Q: What does SevenNet-0 (machine-learned potential) give for tetragonal Br2 Cl4 Cs1 Rb1 Sn1 [I$\bar{4}$m2, no. 119]?
A: The highest Γ-point phonon frequency of the simulation cell is 268.0 cm-1 and the ΔH$_{mix}$ relative to CsRbSnBr$_6$ (F$\bar{4}$3m) and CsRbSnCl$_6$ (F$\bar{4}$3m) is 1.902 meV atom⁻¹.

Q: What does r2SCAN+D3(BJ) give for a freestanding sheet of monoclinic Mo1 S2 Se2 W1 [Cm, no. 8] (2 layers) (remark: doubtful)?
A: The EA is 3.67 eV.

Task: estimate the DFT-PBE result for the trigonal C3 Ta2 Ti1(10$\bar{1}$0) surface [P$\bar{3}$m1, no. 164] (8.1 Å film).
Answer: D(E) averaged from about 0.2 eV below to about 0.2 eV above E$_F$ 0.384 states/eV per atom

Q: What does DFT-PBE give for orthorhombic As1 Mg3 Sb1 [Pmm2, no. 25]?
A: The volume per atom is 27.0 Å3/atom.

Q: What does DFT-PBE give for rhombohedral In1 N4 Sc1 Y2 [R$\bar{3}$m, no. 166]?
A: The softest optical mode frequency at q = 0 (negative if unstable) is 88.04 cm-1.

Q: What does DFT-PBEsol give for InAlO3 [R3c]?
A: The c$_{13}$ is 92.40 GPa, the c$_{33}$ is 251.0 GPa and the c$_{44}$ is 93.67 GPa.

Q: What does PET-OMat-S (machine-learned potential) give for CoCl3 [P63/mcm] (remark: doubtful: it includes the strain energy of another functional's geometry)?
A: The E$_{form}$ is -0.79 eV per atom.

Task: estimate the DFT-PBEsol result for rhombohedral La1 Mg2 O6 Ta1 [R$\bar{3}$, no. 148] (remark: without LO-TO splitting).
Answer: maximum zone-center phonon frequency (no LO-TO splitting) 763 cm-1

Q: What does DFT-PBE give for the orthorhombic Hf1 Pd1 Si1(001) surface [Pnma, no. 62] (3.8 Å film)?
A: The workfunction is 3.55 eV.

Task: estimate the WC result for the (001) surface of rock-salt HfN [Fm-3m] (8.9 Å film).
Answer: D(E) averaged from about 0.2 eV below to about 0.2 eV above E$_F$ 0.377 states/eV per atom

Q: What does DFT-PBEsol give for the rhombohedral As5 Ga3 In2(11$\bar{2}$0) surface [R3m, no. 160] (6.2 Å film)?
A: The VBM depth below vacuum is 4.99 eV.

Task: estimate the DFT-PBE result for the tetragonal La1 O8 Si2 Ta1(100) surface [I$\bar{4}$m2, no. 119] (6.9 Å film).
Answer: VBM depth below vacuum 7.16 eV

Task: estimate the DFT-PBE result for a freestanding sheet of Ga1 Se1 (under +2% of biaxial strain in its plane).
Answer: VBM depth below vacuum 5.74 eV

Task: estimate the PET-OMat-S (machine-learned potential) result for neutral V$_{C}$ in hexagonal C1 N2 Nb3 [P$\bar{6}$m2, no. 187] (24-atom cell, from the pure elements).
Answer: formation energy E$_f$ 2.12 eV

Q: What does DFT (LDA) give for a freestanding sheet of monoclinic S2 Se1 Sn2 Te1 [Cm, no. 8] (2 layers)?
A: The cleavage energy is 0.31 J/m2.

Q: What does MACE-MPA-0 (machine-learned potential) give for cubic Cl3 F1 Li4 [Pm$\bar{3}$m, no. 221] (remark: doubtful: the cell and its end members may not have kept one structure)?
A: The ΔH$_{mix}$ relative to LiF (Fm$\bar{3}$m) and LiCl (Fm$\bar{3}$m) is 107.9 meV atom⁻¹.

Q: What does DFT-PBE give for the tetragonal Nb5 Sb4(001) surface [I4/m, no. 87] (7.1 Å film)?
A: The D(E) averaged from about 0.2 eV below to about 0.2 eV above E$_F$ is 0.870 states/eV per atom.

Task: estimate the PET-OMat-S (machine-learned potential) result for the C54 TiSi$_2$(100) surface [Fddd, no. 70] (4.8 Å film).
Answer: surface energy σ 1.93 J/m2

Task: estimate the DFT-PBEsol result for PdPt2Co3O6 [C2/m].
Answer: average nearest-neighbor distance around Pd (CN = 2) 1.996 Å and average nearest-neighbor distance around Pt (CN = 2) 1.983 Å

Q: What does LAK give for demicheleite-(Br) (BiSBr) (remark: doubtful: it includes the strain energy of another functional's geometry)?
A: The E$_{form}$ is -0.70 eV per atom.
As measured, it has a formation enthalpy of -168 kJ/mol (give or take 0.02, at 298 K, from decomposition pressures).

Task: estimate the DFT-PBEsol result for neutral V$_{Ni}$ in rhombohedral Ni1 Pd1 Si4 [R$\bar{3}$m, no. 166] (24-atom cell, from the pure elements).
Answer: formation energy E$_f$ 2.34 eV

Task: estimate the rigid-ion Morse (force field) result for the trigonal O2 Ti1(10$\bar{1}$1) surface [P3$_1$21, no. 152] (3.9 Å film).
Answer: surface energy σ 1.07 J/m2
In the lab, O2 Ti1 (rutile, P42/mnm) shows a mean surface energy of 2.2 J/m² (surface enthalpy).

Task: estimate the PBE+D3(BJ) result for monoclinic B6 Ga1 In1 N4 P4 [Cm, no. 8].
Answer: D(E) averaged from about 0.4 eV below to about 0.4 eV above E$_F$ 0.109 states/eV per atom

Q: What does DFT-PBEsol give for B3C6PN2 [P1]?
A: The hole conductivity effective mass (directional harmonic mean) is 0.373 m_e, the VRH shear modulus G is 347.1 GPa, the isotropic Young's modulus in the Voigt–Reuss–Hill (VRH) scheme is 774.0 GPa, the highest Γ-point phonon frequency of the simulation cell is 1161 cm-1 and the ΔH$_{mix}$ relative to BC$_2$N (Pmm2) and BC$_2$P (Pmm2) is 110.9 meV atom⁻¹.

Q: What does r2SCAN+rVV10 give for GeBi2Sb2Te7 [P3m1]?
A: The calculated widest band gap in the vicinity of the Fermi level is 0.430 eV and the calculated gap between the highest occupied and lowest unoccupied levels is 0.430 eV.

Task: estimate the DFT (LDA) result for La2GaAlO6 [I4/m] (remark: doubtful: it includes the strain energy of another functional's geometry).
Answer: E$_{form}$ -3.44 eV per atom

Task: estimate the DFT-PBEsol result for Ga$_{Hg}$ in trigonal Hg1 Mg1 S2 [P3m1, no. 156] (25% Ga).
Answer: cell parameter a 4.127 Å, c 6.443 Å, mean dopant-site bond length (CN = 4) 2.332 Å and volumetric strain based on volume per atom -1.236 %

Q: What does DFT-PBEsol give for the (010) surface of Pb2STe [C2/m] (4.4 Å film)?
A: The VBM depth below vacuum is 4.83 eV.

Task: estimate the MACE-MPA-0 (machine-learned potential) result for TaGe2 [P6222].
Answer: E$_{form}$ -0.23 eV per atom

Q: What does DFT (r2SCAN) give for N$_{O}$ (next to 1 W) in α-WO$_3$ [P4/ncc, no. 130] (4.17% N) (remark: doubtful)?
A: The largest local magnetic moment (spin contribution) is 0.449 Bohr magnetons.

Task: estimate the DFT (r2SCAN) result for the (11-20) surface of KCaCO3F [P-6m2] (10.3 Å film).
Answer: surface energy σ 0.53 J/m2

Task: estimate the PW91 result for the tetragonal Ba1 O4 Ru1 Sr1(100) surface [I4mm, no. 107] (3.9 Å film).
Answer: workfunction 2.35 eV